First-principles data

1. AlGa4Ag3Ca2 in P-4m2, no. 115, neutral silver vacancy (V_{Ag}) (5-fold site), 30-atom cell, from the pure elements: LDA (remark: doubtful: it includes the strain energy of another functional's geometry) ΔEf 1.15 eV
2. Mg6Se4TeS in Cm, no. 8: r²SCAN crystallographic density Dx 3.224 g/cm³, mean nearest-neighbour distance 2.547 Å, lattice parameter a 21.92 Å, length of lattice vector b 4.228 Å, unit cell dimension c 7.321 Å, β (conventional cell) 109.4 °
3. Ge2BiInTe5 in P3m1, no. 156, neutral tellurium vacancy (V_{Te}) (site 4 of 5), 36-atom cell, from the pure elements: optB88-vdW (remark: doubtful: it includes the strain energy of another functional's geometry) ΔEf 1.11 eV
4. (100) CdFrP surface in P4/nmm, no. 129, 11.2 Å film: GGA-PBEsol surface energy per unit area 0.42 J/m²
5. NiRh3Ca2 in R-3m, no. 166, substitutional cobalt impurity at the nickel site (Co_{Ni}), 1 in 4: BEEF-vdW electronic density of states near the Fermi level (within about 0.4 eV) 0.976 states/eV per atom, spin polarisation near the Fermi level -9.45 %, net μ_spin per cell 1.265 μB, max. atomic spin moment ms 1.235 μB
6. V5S4 in I4/m, no. 87: GGA-PBEsol volume per atom 13.6 Å^3/atom; vs expt.: volume 14.47 Å³/atom (diffraction)
7. ZrCoGa2 in Cmcm, (010) surface, 9.4 Å film: LDA E_vac − EF 3.89 eV
8. Rh8IrRuV2 in C2/m, no. 12: rev-vdW-DF2 electronic density of states near the Fermi level (within about 0.4 eV) 0.952 states/eV per atom
9. KClF2 in R-3m: PET-MAD-S 1.6+D3(BJ) (machine-learned potential) elastic constant C11 31.48 GPa, elastic constant C12 15.18 GPa, elastic constant C13 17.34 GPa, elastic constant C33 27.80 GPa, elastic constant C44 -4.55 GPa
10. CoFCl in P21/m, no. 11, free-standing 2D crystal, 2 layers: mTASK electron affinity 3.68 eV
11. AlGa3In4Sb8 in Pm, no. 6, substitutional zinc impurity at the gallium site (Zn_{Ga}) (site 1 of 3), 1 in 6: AM05 calculated energy gap between occupied and unoccupied states 0.000 eV
12. Ga5InP6 in P2, no. 3, neutral indium-on-gallium antisite (In_{Ga}) (site 2 of 3), 24-atom cell, from the pure elements: GGA-PBEsol ΔEf 0.52 eV
13. Sc6GeTe2S3 in C2, no. 5: PET-OMat-S (machine-learned potential) bulk elastic modulus 75 GPa
14. Zn2Ta in P63/mmc, no. 194, substitutional lithium impurity at the zinc site (Li_{Zn}) (6-fold site), 1 in 24: r2SCAN+SOC (remark: doubtful: it includes the strain energy of another functional's geometry) substitutional energy 0.88 eV
15. cubic antiperovskite Sr3NBi: GGA-PBEsol volume per atom 27.8 Å^3/atom
16. AgCuAu2Sn2 in Cmme: r2SCAN+SOC calculated band gap 0.00 eV
17. D024 TiPd3 in P63/mmc, Hf substituting for Ti (site 1 of 2), 1 in 12: GGA-PBEsol substitutional energy -0.73 eV
18. (100) MnSrSb2 surface in P4/nmm, no. 129, 4.4 Å film: HSE06 (remark: not the ground state) electronic density of states near the Fermi level (within about 0.2 eV) 0.188 states/eV per atom, spin polarisation near the Fermi level -48.64 %, max. atomic spin moment ms 4.421 μB
19. GaMnGe in P4/nmm, no. 129, substitutional rhodium impurity at the manganese site (Rh_{Mn}), 1 in 8: PBEsol+DMFT largest screened d-shell local moment in the paramagnetic phase 2.041 μB, largest unscreened (instantaneous) d-shell local moment 2.639 μB
20. (010) LiNaTe surface in Pnma, no. 62, 9.1 Å film: HSE06 ionization potential (IP) 5.06 eV
21. Sn2Ir2Ba in Cmme, no. 67, substitutional aluminum impurity at the tin site (Al_{Sn}) (4-fold site), 1 in 12: GGA-PBEsol electronic density of states near the Fermi level (within about 0.4 eV) 0.558 states/eV per atom
22. Ti3Hf4C2N5 in R3m, no. 160: rev-vdW-DF2 electronic density of states near the Fermi level (within about 0.4 eV) 0.306 states/eV per atom
23. Bi2Mn2Ca in P-3m1, no. 164, substitutional gallium impurity at the manganese site (Ga_{Mn}), 1 in 12: GGA-PBEsol (remark: doubtful: the moment doesn't fit the electron count, so bands are partly filled on this k-mesh) net μ_spin per cell 5.618 μB, max. atomic spin moment ms 4.043 μB
24. AuLaSrGe in F-43m, no. 216, neutral nitrogen interstitial defect (N_{i}), 32-atom cell, from the pure elements: HSE06 (remark: doubtful: it includes the strain energy of another functional's geometry) ΔEf -0.23 eV
25. (11-20) AgAuMgBa surface in R3m, no. 160, 9.5 Å film: PET-MAD-S 1.6 (machine-learned potential) surface energy per unit area 0.68 J/m²
26. Bi2LiNa4Cs in P3m1, no. 156: PET-MAD-S 1.6+D3(BJ) (machine-learned potential) θD^el 151.2 K
27. (100) AgTi3 surface in P4/nmm, no. 129, 5.7 Å film: HSE03 calculated band gap 0.00 eV
28. (10-10) Na3Ba3PBi2 surface in P-62m, no. 189, 21.7 Å film: LDA electron affinity 2.89 eV
29. PdCoTi2 in Cmmm, no. 65: GGA-PBEsol bulk elastic modulus 182 GPa
30. CdS in P42/mnm: MACE-MPA-0 (machine-learned potential) bulk elastic modulus 50 GPa; vs expt.: CdS (wurtzite, P63mc): bulk modulus 62.6 GPa
31. PdCo3Fe4 in I4/mmm, no. 139, substitutional nickel impurity at the cobalt site (Ni_{Co}) (next to 4 Co and 8 Fe), 1 in 12: HSE06 (remark: doubtful: it includes the strain energy of another functional's geometry) substitutional energy 0.80 eV
32. TlHBr2 in I4/mcm, (100) surface, 14.7 Å film: HSE06 calculated band gap 3.66 eV